DFT results

TiCl₄ (titanium(IV) chloride) [P2/c, monoclinic] (on the lattice of HfCl4) was studied in vdW-DF-cx, where its calculated smallest direct gap equals 2.472 eV.
ordered Ge₂.₅Si₀.₅N₄ [Pm, monoclinic] (-1% biaxial strain in the (100) plane) was studied in PET-OMAD-S (machine-learned potential), where its energy relative to the unstrained cell equals 2.625 meV/atom and its mean in-plane stress, positive in tension equals -3.509 GPa.
Within DFT (r2SCAN), Sr₄ReCrO₈ [P4/mmm, tetragonal] is found to have a net moment of 0.00 μB/atom.
Bh CoPt (at 4 GPa) was studied in LAK, where its density of states within about 0.2 eV of the Fermi level equals 0.777 states/eV per atom, its mean Fermi velocity equals 4.529 10⁵ m/s, its spin polarisation near the Fermi level equals -66.39 % and its largest spin moment on one atom equals 2.137 μB. Experimentally, CoPt (CuAuI type, P4/mmm) at ambient pressure has an ordered moment of 1.6 μB (for Co, ordered).
Within DFT-PBE, MgS (magnesium sulphide) [Fm-3m, cubic] (on the lattice of MgSe) is found to have a bulk modulus of 37 GPa. When MgS (Fm-3m) is measured, the bulk modulus is 78.9 GPa (powder, high-pressure equation of state).
Within DFT-PBE, CuMnO₂ [P4/mmm, tetragonal] is found to have a density of 5.934 g/cm³, a mean distance to the nearest neighbour of 2.055 Å, a lattice constant a of 2.907 Å, a lattice constant c of 4.984 Å and a mean distance from the Cu site to its 6 nearest neighbours of 2.201 Å. Experimentally, CuMnO2 (crednerite, C2/m) has a density of 5.34 g/cm³.
Within DFT-PBEsol, Cd6SSe2Te3 [C2/m] is found to have a mean distance from the Cd site to its 6 nearest neighbours of 2.899 Å.
defect chalcopyrite zinc thiogallate was studied in DFT-PBEsol, where its mean electron mass equals 0.21 m_e.
Within hybrid DFT (HSE06), orthorhombic iron(II) selenide [Cmme, orthorhombic] (-1.5% biaxial strain in the (001) plane) is found to have a net moment of 0.00 μB/atom.
Within r2SCAN+rVV10, InAlBN₃ [Cmcm, orthorhombic] is found to have a hole mass (harmonic mean over directions) of 0.889 m_e.
Mg4Ir10CoNiB4 [P4/m] (-3.6% biaxial strain in the (001) plane, other dimensions held) was studied in DFT-PBEsol, where its net moment equals 0.09 μB/atom.
Within r2SCAN+SOC, Ti2MoCu3 [P3m1] (remark: doubtful: it includes the strain energy of another functional's geometry) is found to have an energy of formation of 0.22 eV/atom.
Within GFN1-xTB (tight binding), ordered Ge₀.₁₂₅Si₀.₈₇₅ [Cm, monoclinic] is found to have a volume of 22.3 Å³/atom.
γ-CuI [F-43m] was studied in DFT-PBE, where its mean electron mass equals 0.15 m_e. In experiments on it, the electron mass is 0.3 m_e (quoted handbook value).
GeZnO₂ [P3m1, trigonal] was studied in DFT-PBE (remark: doubtful: the cell is unstable against strain in DFT), where its elastic constant C11 equals 123.3 GPa, its elastic constant C12 equals 91.31 GPa, its elastic constant C13 equals 13.78 GPa, its elastic constant C33 equals 13.16 GPa and its elastic constant C44 equals -9.48 GPa.
Cd₂ZnS₂Se [Imm2, orthorhombic] (+1% uniaxial strain along [100]) was studied in DFT-PBEsol, where its hole mass (harmonic mean over directions) equals 0.251 m_e, its energy relative to the unstrained cell equals 0.333 meV/atom and its uniaxial stress, positive in tension equals 0.565 GPa.
MgMnTe₂ [Cm, monoclinic] was studied in DFT-PBEsol, where its density equals 4.431 g/cm³, its mean distance to the nearest neighbour equals 2.698 Å, its lattice constant a equals 7.655 Å, its lattice constant b equals 4.490 Å, its lattice constant c equals 7.727 Å and its β of the conventional cell equals 109.3 °.
LuSi₂TaO₈ [I-4m2, tetragonal] was studied in MACE-MPA-0 (machine-learned potential) (remark: without LO-TO splitting), where its top optical phonon equals 1018 cm-1.
ordered Mg₀.₂Cd₀.₈O [R-3m, rhombohedral] was studied in MACE-MPA-0 (machine-learned potential), where its elastic constant C44 equals 46.41 GPa, its Poisson's ratio (Hill average) equals 0.329, its longitudinal speed of sound in a polycrystal equals 5.160 km/s, its transverse speed of sound in a polycrystal equals 2.603 km/s and its elastic Debye temperature equals 371.4 K.
Within DFT-PBEsol, B2 AlIr is found to have a Poisson's ratio (Hill average) of 0.324, a longitudinal speed of sound in a polycrystal of 5.278 km/s, a transverse speed of sound in a polycrystal of 2.692 km/s and an elastic Debye temperature of 378.5 K.
Within HSE03, SnPt₂S₃Se₃ [P3m1, trigonal] is found to have a calculated smallest direct gap of 1.251 eV.
Within DFT-PBEsol, ordered Ge₀.₅Si₀.₅C [R3m, rhombohedral] (remark: without LO-TO splitting) is found to have a top optical phonon of 809 cm-1.
Within DFT-PBEsol, Na₂VMoO₄ [C2/m, monoclinic] (remark: doubtful) is found to have a shortest distance from Mo to its first shell of neighbours of 2.086 Å and a longest distance from Mo to its first shell of neighbours of 2.106 Å.
Within DFT-PBEsol, PbSiF6 [R-3] (remark: doubtful: it includes the strain energy of another functional's geometry) is found to have an energy of formation of -2.84 eV/atom.